Calculated properties

Within HSE06, Cu2AlBSe4 (I-4) is found to have a theoretical electronic band gap of 2.64 eV. Within HSE06, hexagonal NaLaSb (P63/mmc, hexagonal) is found to have a theoretical electronic band gap of 0.00 eV. Within r²SCAN+rVV10, BaZr(PO4)2 (P-3m1) is found to have a theoretical electronic band gap of 4.49 eV. Within DD-r²SCANH with spin-orbit coupling, tetragonal CaWO4 (calcium tungstate) (I41/a, tetragonal) is found to have a theoretical electronic band gap of 6.99 eV. Within HSE06, orthorhombic Gd2US5 (Pnma, orthorhombic) is found to have a theoretical electronic band gap of 1.61 eV. orthorhombic Sr2MgBi2 (Cmc21, orthorhombic) was studied in HSE06 with spin-orbit coupling, where its theoretical electronic band gap equals 0.47 eV. Within r2SCAN, orthorhombic YRh4Ge2 (Pnma, orthorhombic) is found to have a theoretical electronic band gap of 0.00 eV. Within r2SCAN, HfTa3C4 (R-3m) is found to have a theoretical electronic band gap of 0.00 eV. hexagonal MgAu2Ga (P63/mmc, hexagonal) was studied in r2SCAN, where its theoretical electronic band gap equals 0.00 eV. Within r2SCAN, tetragonal Zr3Tc2Ag (P4/mmm, tetragonal) is found to have a theoretical electronic band gap of 0.00 eV. cubic Zn3N2 (zinc nitride) (Ia-3, cubic) was studied in DD-RSH-CAM with spin-orbit coupling, where its theoretical electronic band gap equals 0.80 eV. Experiment gives Zn3N2 (Ia-3) an optical gap of 1.25 eV (film, optical transmission). Within r2SCAN, monoclinic Hf2GaSi (P21/m, monoclinic) is found to have a theoretical electronic band gap of 0.00 eV. orthorhombic Ti5ON4 (Immm, orthorhombic) was studied in HSE06, where its theoretical electronic band gap equals 0.00 eV. monoclinic Sm2Mo2C3 (P21/c, monoclinic) was studied in r2SCAN (remark: 4f levels left out), where its theoretical electronic band gap equals 0.00 eV. Within HSE06, triclinic Hg3Cd8TaSe12 (P1, triclinic) is found to have a theoretical electronic band gap of 0.00 eV. Within HSE06, antiperovskite Na3OCl is found to have a theoretical electronic band gap of 3.63 eV. Within r²SCAN+rVV10, rhombohedral Y2AsTe (R-3m, rhombohedral) is found to have a theoretical electronic band gap of 0.00 eV. Sb2Se2S (Pnma) was studied in DD-r²SCANH with spin-orbit coupling, where its theoretical electronic band gap equals 1.50 eV. Experimentally, Sb2Se2S (alloy, Pnma) has a band gap of 1.25 eV (nanostructure, optical absorption). tetragonal Zn5In2S8 (I-4m2, tetragonal) was studied in DD-RSH-CAM with spin-orbit coupling, where its theoretical electronic band gap equals 3.19 eV. Measurements on Zn5In2S8 (hexagonal) find a band gap of 2.84 eV. Within an optimally tuned hybrid with spin-orbit coupling, orthorhombic MgSn2O5 (Cmcm, orthorhombic) is found to have a theoretical electronic band gap of 4.65 eV. Within r2SCAN, triclinic CaAsP2 (P-1, triclinic) is found to have a theoretical electronic band gap of 0.00 eV. Within HSE06, γ-copper(I) iodide (F-43m, cubic) is found to have a theoretical electronic band gap of 2.72 eV. As measured, it has a band gap of 2.95 eV (298 K). Within HSE06, monoclinic Na3InO3 (P21/c, monoclinic) is found to have a theoretical electronic band gap of 3.12 eV. Within HSE06, tetragonal Sr8MgMn3Ge8O4S24 (I-4, tetragonal) is found to have a theoretical electronic band gap of 3.44 eV.